Q: What does DFT-PBEsol give for Fe7Pt [No. 65]?
A: The volume is 12 A^3/atom.

Q: What does PET-OMAD-S (machine-learned potential) give for Na3SbS3 [No. 161]?
A: The lowest optical-branch frequency at the BZ center (negative for an imaginary mode) is 62.92 cm-1.

Q: What does DFT-PBE give for WSe3 [Pbca]?
A: The electron effective mass is 0.70 m_e.

Q: What does DFT (r2SCAN) give for Li4GeS3O [No. 36] (remark: doubtful: it includes the strain energy of another functional's geometry)?
A: The formation energy per atom is -1.4 eV per atom.

Q: What does DFT-PBE give for CsBaSb4 [No. 6] (-1% isotropic strain within the (100) plane)?
A: The longest Ba–X distance (X = first-shell neighbor) is 4.273 Å and the relative change in the (100) interplanar spacing is 0.807 %.

Q: What does DFT (LDA) give for ordered MgCl1.5Br0.5 [No. 156]?
A: The volume is 22 A^3/atom.

Q: What does SevenNet-0 (machine-learned potential) give for In3AlO6 [R32] (R3 order with 38% unlike pairs)?
A: The K0 is 161 GPa.

Task: estimate the hybrid DFT (HSE06) result for zinc-blende CdTe (+1% strain along [001], no Poisson relaxation).
Answer: theoretical E_gap 1.1 eV
Measurements on unstrained CdTe (F-43m) find a band gap of 1.49 eV (300 K).

Task: estimate the PW91 result for NaNbO2 [No. 166] (remark: doubtful: it includes the strain energy of another functional's geometry).
Answer: ΔE (vs. P3m1 phase) -373.7 meV atom⁻¹

Q: What does PBE+D3(BJ) give for TaTi3Se8 [P-3m1] (+2.4% biaxial strain in the (0001) plane)?
A: The relative change in the (0001) interplanar spacing is -1.150 %.

Q: What does DFT-PBEsol give for Cd2SSe [P3m1] (-0.5% biaxial strain in the (0001) plane)?
A: The cell length a is 4.194 Å, the cell parameter along the c axis is 20.76 Å, the density is 5.292 g/cc, the average nearest-neighbor distance is 2.563 Å, the minimum first-shell coordination distance d_min of Cd is 2.522 Å and the longest Cd–X distance (X = first-shell neighbor) is 2.636 Å.

Q: What does PET-OMat-S+D3(BJ) (machine-learned potential) give for BeGa2O4 [No. 11] (+1.2% isotropic strain within the (001) plane)?
A: The volume is 12 A^3/atom.

Task: estimate the DFT-PBE result for Pt2Bi [P4/nmm] (+0.5% biaxial strain in the (100) plane).
Answer: cell parameter along the c axis 7.498 Å, density 16.52 g/cc, average nearest-neighbor distance 2.829 Å, minimum first-shell coordination distance d_min of Pt 2.790 Å, longest Pt–X distance (X = first-shell neighbor) 2.966 Å and relative change in the (100) interplanar spacing -0.859 %

Task: estimate the DFT (r2SCAN) result for a sheet of NbWMoS6 (remark: doubtful: it includes the strain energy of another functional's geometry).
Answer: formation energy per atom -1.0 eV per atom

Task: estimate the DFT (LDA) result for MoSiC2 [No. 186] ((0001) in-plane biaxial strain of +2%, no out-of-plane cell relaxation).
Answer: theoretical E_gap 0.0 eV

Q: What does DFT-PBE give for CuAlCr4S8 [F-43m] (+0.75% biaxial strain in the (001) plane)?
A: The magnetic moment per atom is 0.9 μ_B/atom.

Task: estimate the rev-vdW-DF2 result for PdSeS [No. 29] (-0.8% isotropic strain within the (001) plane) (remark: doubtful).
Answer: E_strained − E_unstrained 0.778 meV atom⁻¹

Q: What does DFT (r2SCAN) give for LiV2O4 spinel (-1.5% isotropic strain within the (001) plane)?
A: The DOS near EF (about ±0.4 eV) is 0.329 states/eV per atom, the spin polarization near EF is 92.11 %, the maximum spin magnetic moment on a single atom is 1.423 μB, the E_strained − E_unstrained is 3.702 meV atom⁻¹ and the mean in-plane stress (negative in compression) is -3.664 GPa.

Task: estimate the DFT-PBE result for Ti2PtNiSi4 [No. 6].
Answer: DOS near EF (about ±0.2 eV) 0.313 states/eV per atom

Task: estimate the DFT-PBEsol result for SnCO4 [No. 125] (remark: doubtful).
Answer: DOS near EF (about ±0.4 eV) 0.101 states/eV per atom

Task: estimate the DFT-PBEsol result for SnZrO3 [No. 221].
Answer: Voigt–Reuss–Hill shear modulus 77.08 GPa, E_VRH 200.9 GPa, elastic stiffness c11 328.7 GPa, elastic stiffness c12 91.17 GPa and elastic stiffness c44 57.31 GPa

Task: estimate the r2SCAN+rVV10 result for AgO4I [I-42m] (+2% biaxial strain in the (001) plane) (remark: without LO-TO splitting).
Answer: highest-frequency Γ mode without LO–TO splitting 810 cm-1

Q: What does SevenNet-0 (machine-learned potential) give for Zn2ScAl3O8 [R-3m]?
A: The formation energy per atom is -2.7 eV per atom.

Q: What does MACE-MPA-0 (machine-learned potential) give for Mn2NF [No. 166] (remark: not the ground state; without LO-TO splitting)?
A: The highest-frequency Γ mode without LO–TO splitting is 510 cm-1.

Q: What does PET-MAD-S 1.6 (machine-learned potential) give for PbSnSeTe [No. 123] (uniaxial [100] strain of +1.5%)?
A: The E_strained − E_unstrained is 0.844 meV atom⁻¹ and the uniaxial stress (+ tensile, − compressive) is 0.570 GPa.

Task: estimate the DFT-PBE result for ordered Ba0.5Ca0.5O [No. 187].
Answer: lowest optical-branch frequency at the BZ center (negative for an imaginary mode) 113.5 cm-1

Task: estimate the PBE+D3 result for wurtzite ZnS [P63mc] (-2.4% biaxial strain in the (11-20) plane).
Answer: volume 19 A^3/atom
In experiments on unstrained ZnS (P63mc), the volume is 19.81 Å³/atom (diffraction).

Task: estimate the HSE06@PBE result for HfS3 [No. 11] (uniaxial [001] strain of -2%).
Answer: theoretical E_gap 2.0 eV
When unstrained HfS3 (ZrSe3 type, P21/m) is measured, the optical gap is 1.95 eV (diffuse reflectance spectroscopy).

Task: estimate the r2SCAN+rVV10 result for TaMoSe4 [No. 8].
Answer: DOS near EF (about ±0.2 eV) 0.495 states/eV per atom

Q: What does HSE06@PBE give for 2H-SiC [P63mc]?
A: The theoretical E_gap is 3.2 eV.
Measurements on it find a band gap of 3.3 eV (2H, 298 K, indirect, approximate).

Q: What does rVV10 give for a sheet of PbSe (uniaxially strained in-plane by +0.5%, normal to a shortest lattice vector)?
A: The VBM depth below vacuum is 4.6 eV.

Task: estimate the DFT-PBE result for Na5LiF6 [C2/m] (-1% uniaxial strain along [100]).
Answer: longest F–X distance (X = first-shell neighbor) 2.381 Å and ⟨ε⊥⟩ 0.255 %